Within PBEsol, CdS<sub>2</sub>Se<sub>4</sub>Zn<sub>5</sub> [P31m] (remark: doubtful) is found to have a mean high-frequency relative permittivity of 6.945 and a polarization-averaged long-wavelength refractive index of 2.635. Within HSE06, the (100) surface of Mg2ZnSSe2 [Cmc21] (18.5 Å film) is found to have a calculated band gap E<sub>g</sub> of 3.58 eV. Within HSE06, a (100) slab of Cl<sub>4</sub>Cs<sub>2</sub>F<sub>2</sub>Mn [I4/mmm] (thickness t = 13.8 Å) is found to have an ionization potential (IP) of 7.56 eV. Within HSE06, a (0001) slab of Au<sub>2</sub>Mg<sub>4</sub>Pd [R-3m] (thickness t = 21.9 Å) is found to have a calculated band gap E<sub>g</sub> of 0.00 eV. Within HSE06, a neutral Te-on-Sb antisite in Ba4SbTe2Br [I4/mmm] (40-atom cell, from the pure elements) (remark: doubtful: it includes the strain energy of another functional's geometry) is found to have an energy of formation of -1.02 eV. A neutral vacancy on the mercury sublattice (VHg) in Cd<sub>2</sub>HgSeTe<sub>2</sub> [C2] (periodic cell with 24 atoms) was studied in TM, where its calculated width of the largest electronic gap close to E<sub>F</sub> equals 0.415 eV and its calculated occupied-unoccupied gap equals 0.000 eV. Within HSE06, a (100) slab of double perovskite CuO<sub>6</sub>Sr<sub>2</sub>W (thickness t = 5.4 Å) (remark: doubtful: it includes the strain energy of another functional's geometry) is found to have a surface formation energy of 0.78 J/m^2. A neutral Cu-on-Al antisite (next to 12 Al) in CuAl7 [P1] (32-atom cell) was studied in r2SCAN, where its average outward movement of the atoms coordinating the defect site equals -0.034 Å and its maximum host-atom displacement equals 0.063 Å. Within HSE06+D3, YInI6 [C2] is found to have a calculated band gap E<sub>g</sub> of 2.60 eV. CaIrMnO<sub>4</sub> [P2/m] was studied in HSE06, where its magnetization M equals 0.57 μ_B/atom. Cu<sub>3</sub>O<sub>4</sub>Ti [P2/m] was studied in r2SCANh, where its calculated width of the largest electronic gap close to E<sub>F</sub> equals 1.396 eV, its calculated occupied-unoccupied gap equals 1.396 eV and its maximum spin magnetic moment on a single atom equals 0.711 μB. In the lab, Cu3O4Ti (phase not stated) shows an optical gap of 2.15 eV (powder, Tauc plot with exponent 1/2, UV-Vis DRS Tauc plot). Within PBEsol, Ga<sub>4</sub>NP<sub>2</sub>Sb [P3m1] is found to have an electronic density of states near the Fermi level (within about 0.2 eV) of 0.141 states/eV per atom. An ultrathin sheet of S<sub>6</sub>SnTiV [R3] (number of layers: 1) was studied in LDA, where its electronic density of states near the Fermi level (within about 0.2 eV) equals 0.325 states/eV per atom. Within HSE06, a (11-20) slab of Cu<sub>4</sub>GaTe<sub>5</sub> [R3m] (thickness t = 8.3 Å) (remark: doubtful: it includes the strain energy of another functional's geometry) is found to have a surface formation energy of 0.28 J/m^2. Within r2SCAN, AgAl<sub>2</sub>AuSc<sub>2</sub> [P3] is found to have an electronic density of states near the Fermi level (within about 0.4 eV) of 0.364 states/eV per atom. Within PET-OMat-S (machine-learned potential), rock-salt NbC [Fm-3m] is found to have a V/N of 11.4 Å3/atom. Experiment gives NbC (Fm-3m) a volume of 11.16 Å³/atom (diffraction). Within BEEF-vdW, Cl<sub>2</sub>CuFK [I4/mcm] is found to have an electronic density of states near the Fermi level (within about 0.4 eV) of 0.247 states/eV per atom. A neutral vacancy on the arsenic sublattice (VAs) (site 3 of 3) in As<sub>3</sub>Ga<sub>5</sub>InSb<sub>3</sub> [Pmm2] (24-atom supercell, elemental reference states) was studied in PET-OMat-S+D3(BJ) (machine-learned potential), where its energy of formation equals 2.66 eV. Within r2SCAN+rVV10, Co3GaN [R-3m] is found to have an electronic density of states near the Fermi level (within about 0.4 eV) of 0.409 states/eV per atom, a spin polarization near the Fermi level of -45.64 % and a maximum spin magnetic moment on a single atom of 1.079 μB. CSi<sub>3</sub>Sn [R3m] was studied in PBEsol, where its lowest zone-centre optic mode frequency (negative when imaginary) equals 37.18 cm^-1. Neutral interstitial tantalum (Ta<sub>i</sub>) in O<sub>4</sub>TaV [P2/c] (24-atom supercell, elemental reference states) was studied in MS-B86bl (remark: doubtful: it includes the strain energy of another functional's geometry), where its energy of formation equals 1.94 eV. Within PET-OMat-S (machine-learned potential), CoGe<sub>4</sub>Ir<sub>3</sub>Ta<sub>4</sub> [Pm] is found to have a Voigt–Reuss–Hill shear modulus of 80.84 GPa, an E<sub>Hill</sub> of 216.5 GPa, a largest normal-mode wavenumber at the simulation cell's Brillouin-zone center of 282.9 cm^-1, a formation energy referenced to the Pnma phases of TaCoGe and TaIrGe of 1.395 meV atom⁻¹, a Poisson's ratio (Voigt–Reuss–Hill average) of 0.339 and a longitudinal wave speed c<sub>L</sub> in a polycrystal of 4.733 km s⁻¹. Within PBEsol+DMFT, a neutral Ir vacancy (site 1 of 3) in La2Ir4CoAs3 [P-4m2] (30-atom cell) is found to have a largest screened d-shell local moment in the paramagnetic phase of 1.652 μB and a largest instantaneous d-shell moment m<sub>inst</sub> of 1.902 μB. Nb substituting for Ga in delafossite CuGaO2 [R-3m] (25% Nb) was studied in HSE06, where its M<sub>tot</sub> per cell equals 2 μB.